Simulation summary

formula & space group & case & method & result & experiment \\
\hline
Cu4BiAg2O8 & Cmmm & - & r2SCAN & theoretical energy gap 0.00 eV & - \\
Ca2SrO3 & P-3m1 & - & a search for hops corrected in HSE06 (with a learned potential, which alone relaxed some or all structures) & HSE06 migration barrier of interstitial Cu along the lowest-energy path 0.21 eV & - \\
La2RbTe3 & P-3m1 & - & r2SCAN & density ρ 5.34 g/cc; E_hull (compound itself excluded from the hull) 10 meV atom⁻¹; E_coh 4.35 eV per atom; electronic density of states at the Fermi level N(EF) 0.36 per eV per atom & - \\
V6LuS8 & P2/c & - & r2SCAN & volume per atom 17.3 A^3/atom & - \\
Hf7Zr8WO32 & I-42m & - & r2SCAN & theoretical energy gap 1.71 eV & - \\
Ti3TaN4 & Pm-3m & - & r2SCAN & density ρ 8.06 g/cc; E_hull (compound itself excluded from the hull) 64 meV atom⁻¹; E_coh 6.86 eV per atom; electronic density of states at the Fermi level N(EF) 0.42 per eV per atom & - \\
ordered LiBa0.5Sr0.5Sb & Pmc21 & (010) facet & r2SCAN & surface formation energy 0.61 J m-2 & - \\
dimorphite (As4S3) & - & - & r²SCAN+rVV10 & ΔHf -0.12 eV per atom & - \\
Bi3Ga2IrO9 & P-3 & - & HSE06+D3 & ΔHf -1.26 eV per atom & - \\
Nd11Se8S8 & P-4 & (001) facet & r2SCAN & r2SCAN energy change on adsorption of NH3 without dissociation -1.00 eV & - \\
Al2TiSi & P42/mmc & - & r2SCAN & magnetic moment 0.00 Bohr magnetons per atom & - \\
FeYBa2O5 & P21/c & - & r²SCAN+U & largest atom-resolved magnetic moment 3.72 μB; magnetization 0.00 T; energetic preference for ferromagnetism over the lowest-lying alternative ordering -3 meV per magnetic atom & - \\
Ga5As4 & I-4m2 & - & r²SCAN+rVV10 & magnetic moment 0.00 Bohr magnetons per atom & - \\
BiMgK & P4/nmm & - & QSGW with the vertex & vertex-corrected QSGW band gap 1.41 eV; vertex-corrected QSGW direct band gap 1.41 eV & band gap = 0.02 eV (single crystal, 5.2 K, scanning tunnelling spectroscopy) \\
Sn8Zn15GeSi8P32 & P-4 & - & r²SCANh & magnetic moment 0.00 Bohr magnetons per atom & - \\
PdSnTe & R3 & - & r2SCAN & volume per atom 23.6 A^3/atom & - \\